DFT results

Compound  Symmetry  Case  Method  Remark  Volume [Å³ per atom]  lab value
AuTiZr2  P4/mmm  under biaxial strain of +1.6% in the (100) plane  r2SCAN  -  20.4  -
F4Si  I-43m  -  r2SCAN+D3(BJ)  doubtful: two programs disagree under rVV10  14.8  volume 15.83 Å³/atom (diffraction)